Computed values

| formula | space group | case | functional | remark | result | measured |
|---|---|---|---|---|---|---|
| Pd-Au-Sn compound Pd9AuSn2 | P-3m1 | - | DFT (PBEsol) | - | ρ_calc 12.37 g cm⁻³; mean NN distance 2.694 angstrom; a 4.449 angstrom; length of lattice vector c 10.90 angstrom; mean distance between the Pd site and its first-shell neighbors 2.829 angstrom | - |
| Al-Ti-Pt compound AlTiPt6 | P4/mmm | - | PET-MAD-S 1.6 (machine-learned potential) | - | average volume per atom 14.9 Å³ per atom | - |
| beta-tin selenide | - | - | rVV10 | - | average volume per atom 28.2 Å³ per atom | SnSe (Fm-3m): volume 27.27 Å³/atom (diffraction) |
| C4H8N10O8 | P-1 | external pressure of 2 GPa | r2SCAN+D4 | doubtful | electron effective mass 4.22 m0 | - |
| In3Ga2P4As | I-4m2 | external pressure of 3 GPa | HSE06 hybrid DFT | - | calculated band gap 1.68 eV | - |
| cubic double perovskite strontium aluminum tantalate | - | +0.5% (110) biaxial strain | DFT (PBEsol) | - | electron effective mass 0.79 m0 | - |
| Co-Ni compound Co3Ni | R-3m | -1.5% (0001) biaxial strain | DFT-LDA | - | magnetic moment per atom 1.29 Bohr magnetons per atom | - |
| uranium copper phosphide (UCuP2) | I4/mmm | +4.5% (001) biaxial strain | DFT (PBEsol) | - | average volume per atom 16.2 Å³ per atom | - |
| Sc6Ru4FeCo | P4/mmm | +3% uniaxial strain along [100] | HSE06 hybrid DFT | doubtful | E(ε) − E(0) 7.870 meV atom⁻¹; σ_uniaxial (tensile > 0) 5.107 GPa | - |
| Cr-Al compound Cr8Al | I4/mmm | uniaxial [001] strain of +1% | DFT (PBEsol) | - | density of electronic states g(E) within roughly 0.2 eV on either side of the Fermi level 0.753 states/eV per atom; E(ε) − E(0) 1.459 meV atom⁻¹; σ_uniaxial (tensile > 0) 4.054 GPa | - |
| CaSc2O4 | Pnma | +3% uniaxial strain along [010] | DFT (PBEsol) | - | electron effective mass 0.98 m0 | - |
| manganese iridium oxide (MnIrO4) | P2/m | - | DFT-LDA | - | density of electronic states g(E) within roughly 0.2 eV on either side of the Fermi level 0.505 states/eV per atom; degree of spin polarisation around EF 30.42 %; largest on-site spin moment 2.674 μB | - |
| vanadium nickel silicide (VNiSi) | P6_3/mmc | - | HSE06 hybrid DFT | - | calculated band gap 0.00 eV | - |
| lanthanum palladium platinum silicide (La4PdPt3Si4) | P1 | ordered C2 structure | r2SCAN meta-GGA | - | density of electronic states g(E) within roughly 0.4 eV on either side of the Fermi level 0.600 states/eV per atom | - |
| CoNi4Cu3 | Cmmm | - | PET-OMat-S (machine-learned potential) | without LO-TO splitting | highest Γ-point phonon frequency 278 cm⁻¹ | - |
| barium vanadium oxide (Ba5V5O14) | P-3m1 | +1.5% biaxial (0001) strain at constant perpendicular cell length | r2SCAN meta-GGA | - | mean NN distance 2.045 angstrom; shortest O–neighbor distance in the first coordination shell 1.700 angstrom; longest O–X distance (X = first-shell neighbor) 2.016 angstrom | - |
| palladium germanide (Pd4Ge) | P4/nbm | in the Au4Ge lattice | HSEsol | doubtful | density of electronic states g(E) within roughly 0.2 eV on either side of the Fermi level 0.299 states/eV per atom | - |
| MnP-type iridium monosilicide | - | - | WC | - | density of electronic states g(E) within roughly 0.2 eV on either side of the Fermi level 0.445 states/eV per atom | - |
| DyAuPb | F-43m | - | MS-B86bl | - | enthalpy of formation -0.68 eV per atom | - |
| O1-nickel dioxide | P-3m1 | uniaxial [1-100] strain of -1.6% | HSE06+D3 | - | average volume per atom 10.0 Å³ per atom | - |
| potassium zinc indium chloride (KZnInCl6) | P312 | - | optPBE-vdW | - | calculated band gap 3.45 eV | - |
| Rh-Pt-Ag-Al compound RhPtAgAl | F-43m | external pressure of 10 GPa | TM | - | average volume per atom 14.3 Å³ per atom | - |
| CdZn2SeTe2 | P3m1 | uniaxial [11-20] strain of +0.75% | DFT (PBEsol) | - | E(ε) − E(0) 0.227 meV atom⁻¹; σ_uniaxial (tensile > 0) 0.401 GPa | - |
| Cs2La2SSe3 | P3m1 | - | PBEsol+D3(BJ) | - | enthalpy of formation -1.97 eV per atom | - |
| ScCoBC | Pm | Pm order with 33% unlike pairs | AM05 | - | calculated band gap 0.00 eV | - |
| LuTaN2O | P2_1/c | in the LaTaN2O lattice | HSE06 hybrid DFT | - | calculated band gap 2.71 eV | - |
| yttrium bismuth telluride (Y4BiTe3) | Cmmm | - | r2SCAN meta-GGA | - | density of electronic states g(E) within roughly 0.4 eV on either side of the Fermi level 0.507 states/eV per atom; relative energy vs. I4/mmm ordering 1.710 meV atom⁻¹ | - |
| KGaGeO4 | I-4 | - | PBEsol+D3 | doubtful | directionally averaged hole effective mass (harmonic mean) 3.655 m0 | - |
| hafnium chromium nitride (Hf3CrN4) | R-3m | - | r2SCAN meta-GGA | doubtful: it includes the strain energy of another functional's geometry | enthalpy of formation -1.66 eV per atom | - |
| C6H28N6S6Pb2 | P-1 | - | MACE-MPA-0 (machine-learned potential) | - | polycrystalline shear modulus in the Voigt-Reuss-Hill approximation 4.08 GPa; Young's modulus (Voigt–Reuss–Hill average) 11.04 GPa; polycrystalline Poisson's ratio ν (Hill average) 0.352; polycrystalline longitudinal sound velocity 2.837 km s⁻¹; polycrystalline transverse sound velocity 1.355 km s⁻¹; ΘD (elastic) 196.5 K | - |
| LaSb (lanthanum antimonide) | P4/mmm | - | SCAN+rVV10 | - | enthalpy of formation -1.17 eV per atom | LaSb (Fm-3m): formation enthalpy -261.1 kJ/mol (300 K, direct-reaction isoperibol calorimetry) |
| In2Au2Sn | P3m1 | - | SCAN | doubtful | density of electronic states g(E) within roughly 0.2 eV on either side of the Fermi level 0.426 states/eV per atom | - |